Computed values

crystal; symmetry; system; measured; theory; remark; calculated bandgap energy [eV]
PbHfO3 (lead hafnium oxide); R3c, rhombohedral; -; PbHfO3 (perovskite, Pbam): band gap 3.4 eV (optical measurement); DFT-LDA; -; 2.9
Ba2Zn4AlGaSn2; Amm2; -; -; HSE06 hybrid DFT; -; 0.0
Al3PSb2; Imm2; +4.5% biaxial strain in the (001) plane; -; HSE06 hybrid DFT; -; 1.3
KNO3; R3m, rhombohedral; -; -; r2SCAN meta-GGA; -; 3.5
SrCaRu2Ge2; P4mm; -; -; LAK; -; 0.0
BeMgCd2Te3Se; Cm, monoclinic; -; -; HSE06 hybrid DFT; -; 2.1
Nb-Mo-Ru-Rh compound Nb2MoRu4Rh; P4/mmm, tetragonal; -; -; HSE06 hybrid DFT; -; 0.0
Li3PSe3S; Cm, monoclinic; -; -; HSE06 hybrid DFT; -; 3.1
Hf2NbSi (hafnium niobium silicide); P4/mmm, tetragonal; -; -; HISS; -; 0.0
Y2C electride; -; strained +3% in shear between [11-20] and [1-100]; unstrained Y2C (R-3m): band gap 0 eV (metallic, no gap); HSE06 hybrid DFT; -; 0.0
RbZn2BO3Cl2; R32, rhombohedral; -; optical gap 6.26 eV (UV absorption); DD-r2SCANH; -; 8.1
In2GaAlSb3As; P1, triclinic; (001) in-plane biaxial strain of -1%; -; PBEsol0; -; 1.6
B6O; R-3m; at 4 GPa; -; SCAN; -; 2.2
wurtzite SiGe; -; P = 1 GPa; Si0.5Ge0.5 (alloy, amorphous): optical gap 1.43 eV (film, hydrogenated a-Si,Ge:H, about 50 at.% Ge, magnetron sputtered, Tauc plot); WC; -; 0.3
Ni4LiSb (nickel lithium antimonide); C2/m, monoclinic; -; -; HSE06 hybrid DFT; -; 0.0
Mg2SO; Cmmm, orthorhombic; strained +3.6% in shear between [010] and [100]; -; HSE06 hybrid DFT; -; 3.3
CsLiTeCl6; P312; at 2 GPa; -; TASK; -; 3.8
Pt3TeS3Se2; P3m1, trigonal; -; -; r2SCAN+rVV10+SOC; -; 0.0
Cd4BiTeSBr; I-4m2, tetragonal; -; -; r2SCAN meta-GGA; -; 0.0
Cd4ZnS2Te3; R3m, rhombohedral; -; -; r2SCAN+rVV10; -; 0.5
GaBrI2; C2/m; at 4.5 GPa; -; OFR2; -; 2.3
CsCdInBr2Cl4; C2, monoclinic; -; -; DD-r2SCANH; -; 6.4
Ag-Au-Zn compound AgAu5Zn2; I4/mmm, tetragonal; -; -; r2SCAN meta-GGA; -; 0.0
MnRh2Si (manganese rhodium silicide); Fm-3m, cubic; -; -; optB86b-vdW; -; 0.0
NaIrTe2; P63/mmc; +0.75% biaxial strain in the (0001) plane; -; PBE0; -; 1.7
RbCdAs (rubidium cadmium arsenide); P4/nmm, tetragonal; -; -; DFT (PBEsol); doubtful: the gap is so narrow that the bands may be crossed or inverted; 0.1
AsTaO4; I41/a, tetragonal; -; -; HSE06 hybrid DFT; -; 3.2
K2PdClBr3; Amm2, orthorhombic; -; -; HSE06 hybrid DFT; -; 2.7
half-Heusler ZrIrSb; -; (001) in-plane biaxial strain of -2.4%; unstrained ZrIrSb (F-43m): optical gap 1.9 eV (diffuse reflectance); HSE03; -; 1.8
Co3NiFe4; Im-3m; -; -; HSE06 hybrid DFT; -; 0.0
Ba2AuAs (barium gold arsenide); R3m, rhombohedral; -; -; evGW0@r2SCAN; -; 1.1
HfZrS4 (hafnium zirconium sulfide); P2/m, monoclinic; [010] axis strained uniaxially by -3%; -; TASK; -; 1.5